formula	symmetry	system	functional	remark	result	measured
ZnGa2S4	-	Cu substituting for Zn in a sheet, 1 in 4	r²SCAN+D4	doubtful	net spin magnetic moment per cell 1 Bohr magnetons; maximum atom-resolved spin moment 0.390 Bohr magnetons	-
rhombohedral Sb2SeTe2	R3m	two-dimensional crystal, 1 layer thick	PBE+D3(BJ)	doubtful	VBM depth below vacuum 5.40 eV	-
Na3LiC2O6	Cm	-	MACE-MPA-0 (machine-learned potential)	doubtful: the cell and its end members may not have kept one structure	energy relative to the composition-weighted average of Na2CO3 and Li2CO3 in their C2/m forms 20.09 meV atom⁻¹	-
cubic ordered Mg0.25Zn0.75Se	Pm-3m	-	DFT-PBE	-	enthalpy of formation -0.60 eV per atom	-
monoclinic ordered W0.75Mo0.25Si2	P2/m	-	DFT (LDA)	-	N(E) within ~0.4 eV of EF 0.132 states/eV per atom	-
VCr2SeSTe4	-	neutral vanadium-on-chromium antisite defect (6-fold site) in a sheet, simulation box of 27 atoms	DFT-PBEsol	not the ground state; doubtful	N(E) within ~0.4 eV of EF 0.655 states/eV per atom; spin polarisation in the vicinity of the Fermi level 0.97 %; net spin magnetic moment per cell 4.498 Bohr magnetons; maximum atom-resolved spin moment 1.581 Bohr magnetons	-
tetragonal CoCuAl	I4mm	-	DFT-PBEsol	-	lowest zone-center optical phonon frequency (negative if imaginary) 210.4 cm-1	-
monoclinic ordered Ga0.25Al0.75As	Pm	-	DFT-r2SCAN	-	arithmetic mean of the Voigt and Reuss shear moduli 44.61 GPa; polycrystalline Young's modulus (Hill) 111.8 GPa; Poisson's ratio (Voigt–Reuss–Hill average) 0.253; empirically estimated Vickers hardness 6.737 GPa; polycrystalline longitudinal sound velocity 5.744 km s⁻¹; S-wave velocity of the polycrystalline material 3.302 km s⁻¹	-
R8 Sn	-	-	DFT-PBEsol	-	cell parameter a 11.28 angstrom; unit-cell parameter c 6.582 angstrom; calculated density 6.524 g/cc; mean nearest-neighbour (NN) spacing 2.848 angstrom; shortest distance between non-H atoms 2.848 angstrom	Sn (β (white, body-centred tetragonal), I41/amd): density 7.29 g/cm³
cubic SrF2	Fm-3m	O substituting for F, 1 in 16	DFT-r2SCAN	-	cell parameter a 5.808 angstrom; mean dopant–neighbour distance over the 4 closest atoms 2.533 angstrom; ΔV_atom/V_atom 0.581 %	-
Cu2S	-	(001)-oriented film, ~8 Å thick	DFT-HSE06	-	theoretical band-gap energy 2.14 eV	-
Cu3Au-type HfIr3(111)	-	film thickness 9.1 Å	DFT-r2SCAN	doubtful: it includes the strain energy of another functional's geometry	surface energy 2.69 J/m2	-
t-ZrO2	-	-	DFT-PBEsol	-	highest Gamma-point phonon wavenumber of the calculated cell 683.2 cm-1	-
tetragonal CdTeMoO6	P-421m	two-dimensional crystal, 2-layer slab	r²SCAN+D3(BJ)	-	hole conductivity effective mass (directional harmonic mean) 3.713 m₀	-
monoclinic MgCd3Se2Te2	Pm	neutral magnesium monovacancy (V_Mg), 32-site supercell, all Δμ = 0 relative to the elemental phases	PET-OMAD-S+D3(BJ) (machine-learned potential)	-	formation enthalpy 3.16 eV	-
cubic Pt7Au	Fm-3m	neutral platinum monovacancy (V_Pt) (next to 12 Pt), simulation box of 32 atoms	DFT-PBEsol	-	mean outward relaxation of the nearest neighbours around the defect -0.062 angstrom; largest host-atom relaxation distance 0.062 angstrom	-
β-Ti3Au	Pm-3n	-	DFT-r2SCAN	-	cell parameter a 5.089 angstrom	a = 5.094 Å (A15)
rock salt ZnO	-	-	BLYP+D3	-	atomic volume 10.1 Å³ per atom	ZnO (P63mc): volume 11.80 Å³/atom (diffraction)
Li2IrGa	F-43m	(110) surface, 8.4 Å film	DFT-PBEsol	-	N(E) within ~0.2 eV of EF 0.441 states/eV per atom	-
orthorhombic InAl4P3As2(100)	Imm2	film thickness 4.0 Å	DFT-r2SCAN	-	electron affinity (EA) 3.67 eV	-
brucite MgH2O2	P-3m1	sheet, 1 layer	PBE+D3(BJ)	-	cleaving energy 0.59 J/m2	-
orthorhombic ordered Ta0.5Nb0.5(010)	Cmmm	film thickness 9.3 Å	AM05	doubtful: it includes the strain energy of another functional's geometry	surface energy 2.56 J/m2	-
tetragonal Mg2SnSiN4(100)	I-4	film thickness 7.1 Å	optB88-vdW	doubtful: it includes the strain energy of another functional's geometry	surface energy 3.01 J/m2	-
α-cristobalite SiO2(001)	P41212	film thickness 5.3 Å	DFT-PBEsol	-	mean nearest-neighbour (NN) spacing 1.571 angstrom; film thickness measured between the outermost atomic centers 3.890 angstrom; minimum atomic pair distance r_min 1.523 angstrom	-
rock salt ZrN	Fm-3m	carbon incorporated on the nitrogen sublattice (C_N), 1/16 substitution	DFT (LDA)	doubtful: it includes the strain energy of another functional's geometry	substitutional energy 2.33 eV	-
trigonal ordered In0.5Ga0.5P	P3m1	-	DFT-r2SCAN	-	atomic volume 22.9 Å³ per atom	-
Al2AsSb	R3m	-	WC	-	CBM effective mass 0.11 m₀	-
A15 W(111)	-	film thickness 8.4 Å	DFT-r2SCAN	doubtful: it includes the strain energy of another functional's geometry	surface energy 3.89 J/m2	W (Im-3m): mean surface energy 2.9 J/m² (crystal-vapor)
hexagonal Li3As	P6/mmm	neutral arsenic monovacancy (V_As), As-rich case, periodic cell with 32 atoms	PBE+D3(BJ)	doubtful: it includes the strain energy of another functional's geometry	formation enthalpy 3.81 eV	-
zinc-blende ZnSe	F-43m	(110) surface, 12.0 Å film	PBE0@PBE	-	theoretical band-gap energy 3.46 eV	bulk ZnSe (F-43m): band gap 2.58 eV (298 K)
cuprostibite (Cu2Sb)	-	germanium incorporated on the antimony sublattice (Ge_Sb), 1/8 substitution	r²SCAN+SOC	-	N(E) within ~0.4 eV of EF 0.288 states/eV per atom	-
rhombohedral Rb2O6IBr	R3m	-	DFT-PBEsol	-	mean electronic dielectric constant ε∞ 3.322; orientationally averaged refractive index in the long-wavelength limit 1.823; extraordinary minus ordinary refractive index -0.144	-